Within GW (G0W0 from PBE), SiZrO₄ (space group #115) (at 3 GPa) is found to have a calculated bandgap energy of 3.5 eV. Experimentally, SiZrO4 (I41/amd) at ambient pressure has a band gap of 7.1 eV (estimate from synchrotron-excited luminescence spectra).

In₂AsSb (space group #99) (started as Pmm2) was studied in HSE06, where its calculated bandgap energy equals 0.0 eV. Experiment gives InAs0.50Sb0.50 (alloy, zinc blende, F-43m) a band gap of 0.11 eV (film, 5 K, magneto-infrared transmission).